Calculated properties

1. HgAsSb (space group P3m1), +2% biaxial strain in the (0001) plane, other dimensions held: DFT (r2SCAN) E<sub>strained</sub> − E<sub>unstrained</sub> 5.313 meV per atom, ⟨σ<sub>∥</sub>⟩ (tension positive) 1.174 GPa
2. CoNi<sub>6</sub>Si<sub>7</sub> (space group P4/mmm, tetragonal): DFT (r2SCAN) lattice constant a 2.773 Å, unit-cell parameter c 19.77 Å, theoretical density 6.639 g/cm3, average nearest-neighbour interatomic distance 2.403 Å, shortest Ni–neighbor distance in the first coordination shell 2.395 Å, largest Ni–ligand distance in the first coordination shell 2.439 Å
3. MoReS<sub>4</sub> (space group P-6m2, hexagonal): DFT-LDA electronic density of states near the Fermi level (within about 0.2 eV) 0.528 states/eV per atom, largest atomic spin magnetic moment 0.000 Bohr magnetons
4. BiPSc<sub>2</sub> (space group P6<sub>3</sub>/mmc, hexagonal): hybrid DFT (HSE06) C<sub>33</sub> 139.8 GPa, C<sub>44</sub> 69.11 GPa, Poisson's ratio from the Hill-averaged bulk and shear moduli 0.257, longitudinal acoustic velocity (polycrystalline average) 4.886 km s⁻¹, polycrystalline transverse sound velocity 2.793 km s⁻¹, elastic-constant Debye temperature T<sub>D</sub> 327.2 K
5. CoNb<sub>6</sub> (space group I4/mmm, tetragonal), uniaxial strain ∥ [001]: +0.75%: DFT (PBEsol) mean atomic volume 16.4 Å3/atom
6. Ni<sub>3</sub>Y (space group R-3m, rhombohedral): DFT (r2SCAN) theoretical density 7.788 g/cm3, average nearest-neighbour interatomic distance 2.530 Å, lattice constant a 4.931 Å, unit-cell parameter c 24.15 Å, average first-shell bond length around the Ni site 2.457 Å [lab value: a = 4.973, c = 24.42 Å (PuNi3 type, powder)]
7. Mo<sub>4</sub>SnV (space group Cmmm, orthorhombic), at 1.5 GPa: DFT (r2SCAN) largest Mo–ligand distance in the first coordination shell 3.270 Å, relative change in volume ΔV/V<sub>0</sub> -0.656 %
8. AuBe5-type Ni<sub>5</sub>U, (111) biaxial strain, ε = +3%: r²SCAN+SOC E<sub>strained</sub> − E<sub>unstrained</sub> 21.94 meV per atom, ⟨σ<sub>∥</sub>⟩ (tension positive) 9.010 GPa
9. CuNbPd<sub>6</sub> (space group Amm2, orthorhombic), (010) biaxial strain, ε = +2%: DFT (PBEsol) mean atomic volume 14.8 Å3/atom
10. BrF5 (space group Cmc21): HSE06+D3 calculated lowest direct band-gap energy E<sub>dir</sub> 5.666 eV
11. Fe<sub>2</sub>Ni<sub>3</sub>Pd<sub>2</sub> (space group C2/m, monoclinic), ε<sub>biax</sub> = +1.6% in the (001) plane, all other strains zero: SOGGA calculated electronic band gap 0.00 eV
12. LiNaS<sub>2</sub>Zn (space group P3m1, trigonal), ε<sub>biax</sub> = +1.5% in the (0001) plane, all other strains zero: DFT (PBEsol) average electron effective mass 0.20 m_e
13. Co<sub>3</sub>IrPt (space group R3m, rhombohedral): DFT (PBEsol) lattice constant a 2.626 Å, unit-cell parameter c 31.14 Å, theoretical density 15.11 g/cm3, average nearest-neighbour interatomic distance 2.513 Å
14. CoCuSrZn (space group R3m, rhombohedral), at the lattice parameters of SrPdCuZn: PET-OMat-S (machine-learned potential) incompressibility 33 GPa
15. In2Te (space group Fmm2): PET-MAD-S 1.6 (machine-learned potential) mean atomic volume 32.8 Å3/atom
16. Pd<sub>7</sub>Ti (space group P-6m2, hexagonal): MS-B86bl electronic density of states near the Fermi level (within about 0.2 eV) 1.133 states/eV per atom
17. tetragonal BiBrO: DFT-LDA harmonic mean of the directional hole effective masses 1.032 m_e
18. Ba2SrCu3As3 (space group R32), +1% uniaxial strain along [11-20]: vdW-DF2 electronic density of states near the Fermi level (within about 0.4 eV) 0.269 states/eV per atom
19. NaPZn (space group P-6m2, hexagonal): PET-MAD-S 1.6 (machine-learned potential) lowest zone-center optical phonon frequency (negative if imaginary) 122.2 cm^-1
20. U3O8 (space group P-62m), started as P-62m: optB86b-vdW+U magnetic moment per atom 0.18 μB per atom
21. pilsenite (Bi<sub>4</sub>Te<sub>3</sub>): DFT (r2SCAN) mean atomic volume 36.0 Å3/atom [lab value: volume = 34.22 Å³/atom (diffraction)]
22. CCoMgRh<sub>2</sub> (space group P4/mmm, tetragonal): DFT (r2SCAN) lattice constant a 4.043 Å, unit-cell parameter c 3.777 Å, theoretical density 8.095 g/cm3, average nearest-neighbour interatomic distance 2.118 Å
23. La<sub>3</sub>MgN (space group Pmmm, orthorhombic): SevenNet-0 (machine-learned potential) incompressibility 38 GPa
24. Cu<sub>5</sub>TlZn<sub>4</sub> (space group P4/mmm, tetragonal): DFT (PBEsol) incompressibility 114 GPa